ordered Mg0.5Zn0.5O (P3m1), biaxial ε_∥ = +2%, (0001) plane
functional: PET-MAD-S 1.6 (machine-learned potential)
energy relative to the unstrained cell: 5.590 meV/atom
mean in-plane stress, positive in tension: 3.563 GPa

ordered Sn0.125Si0.875 (P3m1), biaxial ε_∥ = -2%, (0001) plane
functional: PBEsol
volume: 20.9 Å³ per atom

wurtzite Si0.5Ge0.5 (P63mc)
functional: PBEsol
formation energy: 0.03 eV per atom

N6Nb5 (P63/mcm)
functional: rev-vdW-DF2
remark: doubtful
density of states within about 0.4 eV of the Fermi level: 0.292 states/eV per atom

Mo5B2Si (I4/mcm)
functional: r2SCAN
volume: 12.6 Å³ per atom
measured: volume 12.47 Å³/atom (diffraction)

niobium dioxide, isolated sheet
functional: PBEsol
work function: 7.09 eV

GeHf2N4 (P21/m)
functional: LDA
remark: doubtful
hole mass (harmonic mean over directions): 1.269 m_e

H4MgO4Zn (P2/m)
functional: PBE+D3(BJ)
remark: doubtful
shortest distance from H to its first shell of neighbours: 0.973 Å
longest distance from H to its first shell of neighbours: 0.973 Å

CMg2OSr (P3m1), biaxial ε_∥ = -2.4%, (10-10) plane
functional: PBE+D3
energy relative to the unstrained cell: 8.814 meV/atom
mean in-plane stress, positive in tension: -3.887 GPa

HfO8SiZr2 (Pm)
functional: r2SCAN
hole mass (harmonic mean over directions): 2.085 m_e

CaF2 (Fm-3m)
functional: revPBE+D3(BJ)
computed band gap: 7.35 eV
measured: band gap 12.2 eV (fluorite, low temperature)

lanthanum monoselenide (Fm-3m), lattice fixed to that of LaS
functional: SevenNet-l3i5 (machine-learned potential)
shear modulus (Hill average): 34.00 GPa
Young's modulus (Hill average): 92.54 GPa
elastic constant C11: 268.4 GPa
elastic constant C12: 31.91 GPa
elastic constant C44: 9.49 GPa
Poisson's ratio (Hill average): 0.361

Ba2LaTaO6 (C2/m)
functional: LDA
remark: doubtful: it includes the strain energy of another functional's geometry
formation energy: -3.46 eV per atom

Cu2LiP2 (I4/mmm), uniaxially strained by +2.4% along [001], zero transverse strain
functional: PBEsol
computed band gap: 0.00 eV

Ga5N6Sc (Cm)
functional: PET-OMAD-S (machine-learned potential)
bulk modulus: 171 GPa

nickel monoaluminide (P4/mmm), lattice fixed to that of TiAl
functional: EAM (force field)
shear modulus (Hill average): 8.61 GPa
Young's modulus (Hill average): 24.26 GPa
elastic constant C11: 67.71 GPa
elastic constant C12: 42.00 GPa
elastic constant C13: 36.57 GPa
elastic constant C33: 47.79 GPa
measured: unstrained NiAl (B2, Pm-3m): shear modulus 71.5 GPa (298 K); unstrained NiAl (Pm-3m): Young's modulus 190 GPa

cubic perovskite BRh3Y
functional: PBE
density: 9.155 g/cm³
mean distance to the nearest neighbour: 2.274 Å
lattice constant a: 4.200 Å
mean distance from the Y site to its 12 nearest neighbours: 2.970 Å
measured: a = 4.165 Å (300 K, powder X-ray diffraction)

MoS2Se2W, isolated sheet, +0.75% in-plane biaxial strain
functional: HSE06@PBE
computed smallest direct gap: 1.928 eV

BiFe3GaMn3 (P-6m2)
functional: PBE
magnetic moment: 1.45 μB per atom

silver tantalate (R-3c), uniaxial strain ∥ [1-100]: +4.5%
functional: PBEsol
mean transverse strain: -1.904 %

TiTaNbNi9 (P4mm)
functional: r2SCAN
density of states within about 0.4 eV of the Fermi level: 0.896 states/eV per atom

Mg2N2Sr (P4mm), uniaxial strain ∥ [100]: -1%
functional: PBEsol
electron effective mass: 0.23 electron masses

PtSiZr (Pnma), under +1.5% shear between [100] and [001]
functional: PBE
computed band gap: 0.00 eV

AsBa4BiO12Sb2 (I4/mmm), uniaxial strain ∥ [001]: +1%
functional: PBEsol
lattice constant a: 5.891 Å
lattice constant c: 17.07 Å
density: 7.112 g/cm³
mean distance to the nearest neighbour: 2.186 Å
shortest distance from Ba to its first shell of neighbours: 2.950 Å
longest distance from Ba to its first shell of neighbours: 3.019 Å